Relaxed structures from a DFT study of Ni on Al's site in LaAlO3 (R-3c)

They can include metastable forms and reference structures, such as a clean host or a free molecule. Learned potentials proposed many of the starting structures, and made any amorphous part.

A periodic cell (Al15La16NiO48, charge -2, net moment 1 μB), relaxed in DD-RSH-CAM:
80
Lattice="-5.3688 3.0997 8.7405 -5.3688 -3.0997 -8.7405 0 -6.1993 8.7405" pbc="T T T"
La -5.388 -3.102 -5.502
Al -2.687 -1.554 -4.371
O -6.695 -2.453 -3.383
O -5.172 -4.661 -3.263
O -4.01 -2.222 -3.184
Al -5.369 -3.103 -2.186
O -6.715 -3.989 -1.175
La -5.386 -6.241 -1.082
La -8.083 -1.531 -1.081
O -5.586 -1.546 -1.107
La -2.678 -1.533 -1.079
O -4.031 -3.745 -0.998
Al -2.687 -4.654 -0.001
Al -5.371 -0.004 -0.001
Ni -0.002 -0.004 0
O -6.711 -5.575 0.975
O -9.313 -0.99 1.023
O -4.038 -0.912 0.997
O -7.812 -3.148 1.137
La -5.361 -3.112 1.076
O -2.467 -3.11 1.09
O -5.102 -7.674 1.167
O -4.017 -5.272 1.199
O -6.688 -0.672 1.183
O -1.413 -0.676 1.261
Al -5.369 -6.182 2.2
Al -8.036 -1.568 2.2
Al -2.707 -1.565 2.203
O -6.733 -7.109 3.177
O -4.045 -2.465 3.178
O -9.402 -2.442 3.208
La -8.086 -4.665 3.269
La -2.675 -4.657 3.274
O -5.619 -4.64 3.266
O -8.279 0.019 3.254
La -5.383 0.015 3.275
O -2.93 -0.013 3.306
O -4.036 -6.814 3.415
O -6.717 -2.18 3.397
O -1.361 -2.218 3.387
Al -5.371 -3.104 4.37
Al -0.002 -3.104 4.37
Al -2.687 1.546 4.37
O -4.025 -4.028 5.342
O -6.706 0.606 5.324
O -7.812 -6.194 5.433
O -9.381 -3.99 5.352
La -5.358 -6.222 5.464
O -2.463 -6.226 5.485
O -1.339 -3.766 5.531
La -8.067 -1.55 5.465
O -5.123 -1.567 5.473
La -2.656 -1.543 5.471
O -6.697 -3.743 5.561
O -4.009 0.901 5.563
Al -8.035 -4.643 6.536
Al -2.706 -4.639 6.54
Al -5.373 -0.026 6.539
O -9.329 -5.531 7.478
O -6.725 -0.936 7.54
O -4.054 -5.536 7.556
O -8.275 -3.098 7.649
O -2.93 -3.059 7.602
O -5.64 1.467 7.572
O -6.704 -5.296 7.741
O -1.429 -5.218 7.716
La -5.381 -3.096 7.663
O -4.031 -0.632 7.764
Al -2.687 -1.554 8.74
O -6.711 -2.463 9.738
La -8.064 -4.675 9.818
O -5.156 -4.662 9.847
La -2.659 -4.676 9.82
La -5.356 0.033 9.822
O -4.027 -2.219 9.914
Al -5.374 -3.104 10.925
O -6.732 -3.985 11.923
O -5.57 -1.547 12.002
O -4.048 -3.755 12.122
La -5.354 -3.106 14.241

A periodic cell (Al15La16NiO48, charge -3), relaxed in DD-RSH-CAM:
80
Lattice="-5.3688 3.0997 8.7405 -5.3688 -3.0997 -8.7405 0 -6.1993 8.7405" pbc="T T T"
La -5.37 -3.098 -5.691
Al -5.357 -6.187 -4.346
Al -8.049 -1.567 -4.345
Al -2.7 -1.547 -4.347
O -5.18 -4.643 -3.274
O -6.803 -2.479 -3.261
O -4.109 -2.153 -3.249
Al -5.367 -3.1 -2.181
O -6.587 -4.093 -1.096
O -3.912 -3.658 -1.082
O -5.624 -1.562 -1.078
La -5.372 -6.369 -1.031
La -8.183 -1.468 -1.038
La -2.545 -1.463 -1.032
La -5.369 -3.102 1.017
O -6.828 -5.587 1.09
O -4.103 -5.205 1.123
O -7.825 -3.125 1.102
O -2.469 -3.114 1.083
O -4.158 -0.95 1.101
O -6.787 -0.578 1.104
O -5.168 -7.611 1.201
O -9.38 -1.01 1.208
O -1.547 -0.662 1.224
Al -5.375 -6.155 2.218
Al -8.012 -1.566 2.218
Al -2.718 -1.579 2.218
O -3.937 -2.537 3.247
O -6.65 -7.138 3.296
O -3.936 -6.766 3.338
La -8.064 -4.664 3.259
La -2.663 -4.65 3.257
O -5.601 -4.643 3.275
O -9.264 -2.52 3.328
O -1.248 -2.198 3.309
O -6.59 -2.142 3.267
O -8.228 0.011 3.313
La -5.376 0.02 3.26
O -2.922 -0.034 3.348
Al -5.368 -3.099 4.357
O -4.135 -4.054 5.421
O -6.807 -3.672 5.439
O -5.139 -1.549 5.416
La -5.369 -6.255 5.494
O -7.873 -6.183 5.452
O -2.504 -6.186 5.459
O -9.471 -4.024 5.467
O -1.427 -3.724 5.473
La -8.102 -1.526 5.497
La -2.636 -1.524 5.498
O -6.787 0.619 5.453
O -4.112 0.93 5.481
Al -7.995 -4.602 6.538
Al -2.752 -4.625 6.535
Al -5.359 -0.07 6.536
O -4.003 -5.614 7.601
O -6.532 -5.215 7.596
O -2.959 -3.053 7.599
O -8.239 -3.041 7.625
O -6.625 -1.05 7.577
O -3.889 -0.652 7.621
La -5.369 -3.099 7.669
O -9.011 -5.437 7.762
O -1.534 -5.105 7.765
O -5.586 1.219 7.77
Al -5.377 -6.195 8.726
Al -2.681 -1.558 8.725
Al -8.045 -1.543 8.724
La -8.148 -4.685 9.828
La -2.609 -4.715 9.833
O -5.15 -4.642 9.82
O -6.81 -2.505 9.825
O -4.125 -2.137 9.838
La -5.349 0.094 9.828
Al -5.368 -3.1 10.878
O -6.63 -4.033 11.994
O -3.941 -3.73 12.007
O -5.546 -1.555 12.009
La -5.372 -3.1 14.046
Ni -5.359 -3.105 16.297

A periodic cell (Al15La16NiO48, charge +1), relaxed in HSE06:
80
Lattice="-5.3688 3.0997 8.7405 -5.3688 -3.0997 -8.7405 0 -6.1993 8.7405" pbc="T T T"
La -5.377 -3.093 -5.463
O -5.203 -4.634 -3.29
O -6.801 -2.453 -3.273
O -4.112 -2.159 -3.265
Al -5.376 -3.093 -2.185
La -5.37 -6.174 -1.091
O -6.641 -4.024 -1.101
O -3.951 -3.734 -1.093
La -8.048 -1.561 -1.089
O -5.546 -1.553 -1.075
La -2.711 -1.547 -1.089
Al -2.692 -4.643 0.003
O -5.159 -7.77 1.06
O -6.794 -5.567 1.093
O -4.123 -5.259 1.113
O -7.885 -3.075 1.087
La -5.377 -3.093 1.095
O -2.507 -3.069 1.073
O -9.542 -0.927 1.081
O -4.111 -0.912 1.106
O -6.814 -0.609 1.1
O -1.422 -0.546 1.088
Al -5.384 -6.159 2.212
Al -8.027 -1.553 2.211
Al -2.715 -1.569 2.21
O -6.633 -7.129 3.261
O -3.959 -6.827 3.272
La -2.685 -4.653 3.282
La -8.071 -4.645 3.282
O -5.574 -4.648 3.301
O -9.313 -2.474 3.265
O -3.946 -2.502 3.272
O -6.617 -2.165 3.28
O -1.263 -2.174 3.265
O -8.242 -0.007 3.285
La -5.371 0.015 3.28
O -2.863 -0.013 3.288
Al -2.691 -7.743 4.374
Al -5.376 -3.094 4.374
Al -0.007 -3.093 4.374
O -5.178 -1.539 5.447
O -7.889 -6.173 5.459
La -5.382 -6.202 5.467
O -2.511 -6.18 5.462
O -9.489 -4.013 5.482
O -4.134 -4.022 5.468
O -6.806 -3.685 5.475
O -1.439 -3.713 5.482
La -8.067 -1.534 5.465
La -2.68 -1.542 5.465
O -6.793 0.64 5.476
O -4.119 0.942 5.486
Al -8.036 -4.618 6.538
Al -2.725 -4.634 6.536
Al -5.367 -0.028 6.535
O -3.938 -5.578 7.647
O -6.64 -5.275 7.642
O -6.629 -0.927 7.634
O -9.33 -5.64 7.659
O -1.21 -5.26 7.666
O -8.245 -3.117 7.674
La -5.375 -3.094 7.651
O -2.867 -3.112 7.661
O -3.958 -0.62 7.654
O -5.593 1.582 7.687
Al -5.376 -6.193 8.744
Ni -0.007 -6.193 8.744
Al -2.692 -1.544 8.744
La -8.041 -4.641 9.837
O -5.206 -4.634 9.822
La -2.704 -4.626 9.836
O -6.801 -2.452 9.84
O -4.111 -2.162 9.848
La -5.382 -0.012 9.838
Al -5.376 -3.094 10.932
O -6.64 -4.028 12.012
O -3.951 -3.734 12.02
O -5.548 -1.553 12.038
Al -2.691 -4.643 13.114
La -5.376 -3.094 14.211

A periodic cell (Al15La16NiO48, net moment 3 μB), relaxed in HSE06:
80
Lattice="-5.3688 3.0997 8.7405 -5.3688 -3.0997 -8.7405 0 -6.1993 8.7405" pbc="T T T"
La -5.373 -3.107 -5.474
Al -2.687 -1.554 -4.371
O -5.176 -4.638 -3.297
O -6.789 -2.473 -3.288
O -4.101 -2.158 -3.249
Al -5.371 -3.103 -2.188
La -5.372 -6.194 -1.092
O -6.639 -4.049 -1.123
O -3.953 -3.733 -1.085
La -8.052 -1.558 -1.089
O -5.569 -1.568 -1.076
La -2.699 -1.558 -1.09
Al -2.687 -4.654 -0.001
Al -5.371 -0.004 -0.001
Ni -0.002 -0.004 0
O -5.124 -7.695 1.091
O -6.789 -5.587 1.072
O -4.101 -5.234 1.134
O -7.84 -3.103 1.087
La -5.369 -3.104 1.091
O -2.478 -3.082 1.063
O -9.462 -0.988 1.102
O -4.122 -0.933 1.092
O -6.796 -0.604 1.113
O -1.469 -0.586 1.156
Al -5.371 -6.185 2.196
Al -8.04 -1.564 2.197
Al -2.703 -1.563 2.197
O -6.639 -7.165 3.237
O -3.95 -2.522 3.248
O -3.953 -6.813 3.305
La -8.066 -4.66 3.277
O -5.593 -4.664 3.299
La -2.679 -4.657 3.279
O -9.309 -2.511 3.264
O -6.624 -2.166 3.292
O -1.26 -2.18 3.279
O -8.263 -0.011 3.284
La -5.374 0.007 3.277
O -2.903 -0.029 3.316
Al -5.371 -3.104 4.37
Al -0.002 -3.104 4.369
Al -2.687 1.546 4.369
O -7.839 -6.178 5.423
O -4.118 -4.042 5.447
O -5.149 -1.543 5.441
O -6.789 0.605 5.434
La -5.368 -6.213 5.462
O -2.478 -6.196 5.455
O -9.482 -4.027 5.46
O -6.792 -3.684 5.491
O -1.432 -3.698 5.476
La -2.675 -1.55 5.462
La -8.064 -1.548 5.46
O -4.102 0.956 5.503
Al -8.039 -4.645 6.542
Al -2.702 -4.643 6.543
Al -5.371 -0.022 6.544
O -9.274 -5.62 7.583
O -3.945 -5.605 7.627
O -6.62 -5.274 7.647
O -1.28 -5.22 7.637
La -5.371 -3.106 7.649
O -6.64 -0.975 7.606
O -5.618 1.488 7.649
O -8.264 -3.126 7.676
O -2.901 -3.104 7.652
O -3.952 -0.621 7.667
Al -2.687 -1.554 8.74
La -8.043 -4.652 9.829
O -5.174 -4.639 9.815
La -2.691 -4.646 9.828
O -6.79 -2.475 9.824
La -5.37 -0.012 9.832
O -4.104 -2.157 9.862
Al -5.371 -3.104 10.926
O -6.642 -4.049 11.988
O -3.953 -3.735 12.027
O -5.566 -1.57 12.037
La -5.367 -3.103 14.213

A periodic cell (Al15La16NiO48, net moment 1 μB), relaxed in HSE06:
80
Lattice="-5.3688 3.0997 8.7405 -5.3688 -3.0997 -8.7405 0 -6.1993 8.7405" pbc="T T T"
La -5.387 -3.097 -5.486
Al -2.687 -1.554 -4.371
O -5.181 -4.639 -3.3
O -6.787 -2.471 -3.287
O -4.096 -2.162 -3.247
Al -5.37 -3.104 -2.187
La -5.364 -6.202 -1.07
O -6.639 -4.052 -1.121
O -3.954 -3.737 -1.084
La -8.065 -1.559 -1.1
O -5.571 -1.568 -1.076
La -2.677 -1.562 -1.088
Al -2.687 -4.654 -0.001
Al -5.371 -0.004 -0.001
Ni -0.002 -0.004 -0.001
O -5.123 -7.663 1.11
O -6.792 -5.555 1.089
O -4.095 -5.215 1.148
O -7.875 -3.068 1.065
La -5.376 -3.101 1.091
O -2.474 -3.076 1.055
O -9.525 -0.93 1.052
O -4.126 -0.934 1.095
O -6.814 -0.598 1.105
O -1.457 -0.579 1.152
Al -5.369 -6.173 2.206
Al -2.703 -1.565 2.195
Al -8.045 -1.549 2.19
O -6.644 -7.153 3.246
O -9.331 -2.485 3.231
O -3.953 -2.525 3.241
O -3.951 -6.794 3.327
La -8.071 -4.653 3.277
O -5.598 -4.661 3.308
La -2.675 -4.653 3.28
O -6.637 -2.165 3.285
O -1.275 -2.191 3.292
O -8.282 -0.005 3.263
La -5.371 0.007 3.275
O -2.894 -0.03 3.312
Al -5.371 -3.104 4.369
Al -0.002 -3.104 4.37
Al -2.687 1.546 4.37
O -7.847 -6.177 5.428
O -9.467 -4.017 5.447
O -5.145 -1.547 5.431
O -6.79 0.587 5.412
La -5.371 -6.214 5.464
O -2.46 -6.203 5.476
O -4.105 -4.042 5.455
O -6.789 -3.682 5.498
O -1.411 -3.723 5.508
La -8.068 -1.554 5.459
La -2.672 -1.555 5.462
O -4.097 0.945 5.493
Al -2.698 -4.659 6.548
Al -8.039 -4.642 6.544
Al -5.372 -0.034 6.533
O -9.285 -5.629 7.587
O -3.928 -5.61 7.634
O -6.616 -5.273 7.644
La -5.366 -3.107 7.649
O -6.647 -0.993 7.591
O -3.95 -0.653 7.65
O -5.619 1.455 7.629
O -1.217 -5.278 7.687
O -8.268 -3.131 7.684
O -2.867 -3.14 7.675
Al -2.687 -1.554 8.74
La -8.065 -4.646 9.827
O -5.171 -4.64 9.815
La -2.678 -4.648 9.839
O -6.787 -2.47 9.824
La -5.378 -0.005 9.809
O -4.103 -2.155 9.86
Al -5.372 -3.103 10.927
O -6.646 -4.045 11.986
O -3.955 -3.736 12.027
O -5.561 -1.568 12.04
La -5.355 -3.11 14.225

A periodic cell (Al15La16NiO48, charge +1), relaxed in DD-RSH-CAM:
80
Lattice="-5.3688 3.0997 8.7405 -5.3688 -3.0997 -8.7405 0 -6.1993 8.7405" pbc="T T T"
La -5.374 -3.09 -5.462
O -5.213 -4.635 -3.288
O -6.799 -2.449 -3.273
O -4.107 -2.168 -3.266
Al -5.376 -3.093 -2.184
La -5.368 -6.174 -1.091
O -6.646 -4.016 -1.099
O -3.954 -3.739 -1.092
La -8.048 -1.555 -1.089
O -5.537 -1.552 -1.076
La -2.707 -1.544 -1.09
Al -2.692 -4.643 0.003
O -5.174 -7.78 1.055
O -6.79 -5.563 1.094
O -4.118 -5.271 1.111
O -7.896 -3.074 1.087
La -5.378 -3.097 1.095
O -2.517 -3.069 1.076
O -9.544 -0.912 1.074
O -4.107 -0.907 1.105
O -6.81 -0.618 1.1
O -1.407 -0.556 1.079
Al -5.384 -6.158 2.213
Al -8.027 -1.554 2.212
Al -2.716 -1.569 2.211
O -6.637 -7.121 3.261
O -3.962 -6.832 3.271
La -2.683 -4.651 3.282
La -8.07 -4.642 3.282
O -5.562 -4.647 3.299
O -9.318 -2.464 3.266
O -3.951 -2.492 3.274
O -6.621 -2.17 3.28
O -1.266 -2.177 3.265
O -8.231 -0.006 3.283
La -5.368 0.019 3.281
O -2.852 -0.012 3.287
Al -2.692 -7.743 4.374
Al -5.376 -3.093 4.374
Al -0.007 -3.094 4.374
O -5.19 -1.539 5.448
O -7.899 -6.175 5.461
La -5.384 -6.206 5.467
O -2.52 -6.18 5.464
O -9.486 -4.01 5.482
O -4.131 -4.017 5.468
O -6.801 -3.695 5.474
O -1.434 -3.723 5.481
La -8.069 -1.536 5.466
La -2.682 -1.546 5.466
O -6.79 0.646 5.476
O -4.115 0.933 5.486
Al -8.035 -4.618 6.536
Al -2.725 -4.633 6.535
Al -5.368 -0.029 6.535
O -3.941 -5.569 7.648
O -6.645 -5.28 7.643
O -6.634 -0.916 7.636
O -9.345 -5.631 7.668
O -1.208 -5.274 7.673
O -8.235 -3.118 7.672
La -5.373 -3.09 7.653
O -2.855 -3.113 7.66
O -3.962 -0.623 7.654
O -5.578 1.593 7.692
Al -5.376 -6.193 8.744
Ni -0.007 -6.193 8.744
Al -2.692 -1.544 8.744
La -8.045 -4.643 9.837
O -5.215 -4.635 9.823
La -2.704 -4.631 9.837
O -6.799 -2.448 9.84
O -4.106 -2.171 9.847
La -5.384 -0.013 9.838
Al -5.376 -3.094 10.931
O -6.645 -4.019 12.013
O -3.953 -3.738 12.02
O -5.539 -1.552 12.036
Al -2.692 -4.643 13.114
La -5.378 -3.097 14.209

A periodic cell (Al15La16NiO48, net moment 1 μB), relaxed in DD-RSH-CAM:
80
Lattice="-5.3688 3.0997 8.7405 -5.3688 -3.0997 -8.7405 0 -6.1993 8.7405" pbc="T T T"
La -5.381 -3.085 -5.481
Al -2.687 -1.554 -4.371
O -5.198 -4.641 -3.297
O -6.788 -2.466 -3.284
O -4.098 -2.172 -3.253
Al -5.37 -3.105 -2.187
La -5.372 -6.2 -1.07
O -6.642 -4.039 -1.116
O -3.954 -3.741 -1.089
La -8.062 -1.565 -1.095
O -5.56 -1.565 -1.079
La -2.675 -1.559 -1.099
Al -2.686 -4.653 0
Al -5.371 -0.004 0
Ni -0.002 -0.003 -0.001
O -2.468 -3.065 1.047
O -5.132 -7.643 1.135
O -6.793 -5.55 1.091
O -4.09 -5.204 1.15
O -7.88 -3.08 1.075
La -5.376 -3.1 1.09
O -9.501 -0.942 1.07
O -4.102 -0.925 1.085
O -6.794 -0.616 1.111
O -1.412 -0.573 1.117
Al -5.364 -6.165 2.21
Al -8.044 -1.553 2.194
Al -2.695 -1.566 2.19
O -3.95 -2.509 3.241
O -6.646 -7.126 3.268
O -3.948 -6.787 3.336
La -8.066 -4.654 3.278
La -2.671 -4.652 3.279
O -5.586 -4.649 3.305
O -9.319 -2.485 3.256
O -6.635 -2.166 3.29
O -1.265 -2.187 3.273
O -8.272 0.001 3.259
La -5.365 0.007 3.275
O -2.862 -0.023 3.287
Al -5.371 -3.103 4.37
Al -0.002 -3.104 4.37
Al -2.686 1.546 4.37
O -4.108 -4.041 5.45
O -5.156 -1.556 5.435
O -6.793 0.579 5.402
O -7.88 -6.185 5.454
La -5.377 -6.215 5.462
O -2.471 -6.209 5.479
O -9.476 -4.021 5.466
O -6.792 -3.698 5.498
O -1.424 -3.721 5.483
La -8.071 -1.557 5.46
La -2.677 -1.553 5.462
O -4.096 0.919 5.471
Al -2.699 -4.655 6.544
Al -5.377 -0.041 6.53
Al -8.047 -4.641 6.55
O -9.329 -5.635 7.623
O -3.948 -5.591 7.628
La -5.367 -3.108 7.648
O -6.652 -1.003 7.589
O -3.949 -0.659 7.648
O -5.61 1.437 7.606
O -6.639 -5.283 7.654
O -1.242 -5.265 7.67
O -8.273 -3.142 7.693
O -2.862 -3.128 7.665
Al -2.687 -1.554 8.74
La -8.066 -4.648 9.838
O -5.182 -4.643 9.817
La -2.68 -4.645 9.834
O -6.787 -2.467 9.828
La -5.369 -0.01 9.808
O -4.099 -2.171 9.854
Al -5.371 -3.104 10.926
O -6.644 -4.036 11.992
O -3.954 -3.742 12.024
O -5.544 -1.566 12.036
La -5.363 -3.12 14.221

A periodic cell (Al15La16NiO48, net moment 3 μB), relaxed in DD-RSH-CAM:
80
Lattice="-5.3688 3.0997 8.7405 -5.3688 -3.0997 -8.7405 0 -6.1993 8.7405" pbc="T T T"
La -5.37 -3.1 -5.465
Al -2.687 -1.554 -4.371
O -5.186 -4.638 -3.296
O -6.786 -2.467 -3.286
O -4.098 -2.167 -3.249
Al -5.371 -3.104 -2.186
La -5.368 -6.192 -1.093
O -6.643 -4.042 -1.122
O -3.956 -3.737 -1.085
La -8.047 -1.558 -1.092
O -5.557 -1.568 -1.077
La -2.697 -1.555 -1.094
Al -2.687 -4.654 -0.001
Al -5.371 -0.004 -0.001
Ni -0.002 -0.004 -0.001
O -5.133 -7.707 1.094
O -6.786 -5.582 1.073
O -4.097 -5.24 1.133
O -7.849 -3.104 1.087
La -5.369 -3.107 1.093
O -2.488 -3.083 1.063
O -9.462 -0.976 1.104
O -4.118 -0.927 1.091
O -6.788 -0.614 1.113
O -1.461 -0.589 1.153
Al -5.369 -6.192 2.192
Al -8.045 -1.562 2.194
Al -2.698 -1.559 2.193
O -6.643 -7.156 3.239
O -3.954 -2.512 3.247
O -3.955 -6.817 3.306
La -8.061 -4.655 3.277
O -5.581 -4.665 3.296
La -2.68 -4.655 3.278
O -9.314 -2.503 3.267
O -6.63 -2.172 3.292
O -1.263 -2.184 3.281
O -8.253 -0.012 3.287
La -5.373 0.004 3.28
O -2.895 -0.029 3.317
Al -5.371 -3.104 4.37
Al -0.002 -3.104 4.37
Al -2.687 1.546 4.369
O -7.848 -6.179 5.422
O -4.112 -4.035 5.447
O -5.161 -1.543 5.442
O -6.786 0.609 5.433
La -5.369 -6.211 5.46
O -2.488 -6.196 5.453
O -9.479 -4.023 5.458
O -6.788 -3.696 5.492
O -1.429 -3.704 5.473
La -8.061 -1.553 5.462
La -2.681 -1.553 5.462
O -4.099 0.949 5.501
Al -8.044 -4.649 6.546
Al -2.697 -4.646 6.545
Al -5.373 -0.017 6.547
O -9.281 -5.619 7.586
O -3.953 -5.594 7.626
O -6.624 -5.28 7.648
O -1.28 -5.232 7.636
La -5.373 -3.101 7.646
O -6.645 -0.967 7.606
O -5.609 1.499 7.644
O -8.254 -3.125 7.676
O -2.893 -3.104 7.652
O -3.955 -0.625 7.667
Al -2.687 -1.554 8.74
La -8.044 -4.652 9.833
O -5.185 -4.639 9.817
La -2.695 -4.649 9.832
O -6.786 -2.47 9.824
La -5.374 -0.016 9.832
O -4.099 -2.166 9.862
Al -5.372 -3.104 10.925
O -6.644 -4.041 11.988
O -3.957 -3.74 12.026
O -5.556 -1.569 12.034
La -5.373 -3.106 14.204
